- Ta2Au (space group Fmmm), with the lattice vectors of Ta2Pd: DFT-PBEsol D(E) averaged from about 0.2 eV below to about 0.2 eV above EF 0.627 states/eV per atom, avg. Fermi velocity vF 5.091 10⁵ m/s
- Y2ScGaN4 (space group R3m): DFT-PBEsol min. optical phonon freq. at Γ (imag. as negative) 77.87 1/cm
- BeCN2 (space group I-4m2), under 5 GPa pressure: DFT-r2SCAN V/N 9.1 Å³/atom
- SrBiSe3 (space group C2/m): DFT-HSE06 calculated direct band gap 1.716 eV
- AlScN2 (space group C2/m): DFT-HSE06 calculated energy band gap 1.91 eV
- NbW2 (space group Fd-3m): DFT-r2SCAN D(E) averaged from about 0.2 eV below to about 0.2 eV above EF 1.008 states/eV per atom, ħω_p (directional average) 3.861 eV, direction-averaged ρλ 11.16 10⁻¹⁶ Ω m²
- In4SSe (space group C2/m), +1% biaxial strain in the (001) plane: DFT-r2SCAN (remark: without LO-TO splitting) highest optical phonon frequency at Γ 169 1/cm
- Hf2VNbN4 (space group P3m1), with the lattice vectors of Hf2TaNbN4: DFT-HSE06 calculated energy band gap 0.00 eV
- MgSc2Pt2 (space group Immm): revTPSS formation energy -0.91 eV atom⁻¹
- Mg5ZnTe2SSe3 (space group P1): DFT-r2SCAN V/N 27.2 Å³/atom
- V5Cu (space group Cmmm): PET-OMAD-S (machine-learned potential) bulk modulus B0 170 GPa
- MgCdZnS3 (space group P6_3mc): DFT-r2SCAN ρ_calc 3.667 g/cm3, mean nearest-neighbor separation 2.408 Å, lattice parameter a 3.987 Å, lattice parameter c 19.62 Å, average S-site bond length (4 nearest neighbors) 2.447 Å
- AuCu4In3 (space group Pmm2): DFT (LDA) calculated energy band gap 0.00 eV
- CsK4CuO2Se (space group P4/mmm), uniaxial [001] strain of -0.75%: DFT-PBEsol (remark: doubtful) one-third of the trace of the high-frequency dielectric tensor 3.482, directionally averaged long-wavelength refractive index 1.866
- PtAl (space group P4/nmm): DFT-PBEsol room-temperature resistivity 7.2 μΩ cm; vs experiment: PtAl (cubic chiral B20 (FeSi type), P213): resistivity = 51 μΩ cm (single crystal, 300 K, electrical transport)
- Cs2CdGeCl6 (space group Fm-3m): PET-MAD-S 1.6 (machine-learned potential) Hill-averaged shear modulus GH 16.31 GPa, modulus of elasticity (Hill average) 41.73 GPa, elastic stiffness constant C11 58.84 GPa, elastic stiffness constant C12 17.79 GPa, elastic stiffness constant C44 13.99 GPa, Poisson's ratio (Hill) 0.279